Calculated properties

hexagonal Ti6W3Re3C12H (space group P-62m) (spin-restricted) was studied in r²SCAN, where its mean atomic volume equals 9.7 Å3/atom.
monoclinic AlHI2 (space group P2_1) was studied in r²SCAN+rVV10, where its ρ equals 3.58 g cm⁻³, its signed distance to the hull of all other phases (positive above) equals 24 meV atom⁻¹ and its cohesive energy E_c equals 2.74 eV per atom.
Within r²SCAN, tetragonal MgN31Pm31S (space group I4mm) (remark: 4f moments left out) is found to have a net magnetic moment μ of 0.00 Bohr magnetons per atom.
Within r²SCAN, the (0001) surface of KPa3P4 (space group R-3m) (another cut) is found to have an E_surf of 0.82 J m-2.
Within r²SCAN+U, T′-La2CuO4 (space group I4/mmm) is found to have a net magnetic moment μ of 0.00 Bohr magnetons per atom.
Within r²SCAN+rVV10, tetragonal Se2Ta5 (space group P4/mnc) is found to have a net magnetic moment μ of 0.00 Bohr magnetons per atom.
Li2ZnF4 (space group P4122) was studied in a hybrid's calculation of manganese's light (HSE06 ΔSCF on r²SCAN+U's structure, scaled to measurement), where its Mn²⁺ emission energy equals 2.01 eV.
tetragonal BaCuGa (space group I4_1md) was studied in r²SCAN, where its mean atomic volume equals 26.5 Å3/atom.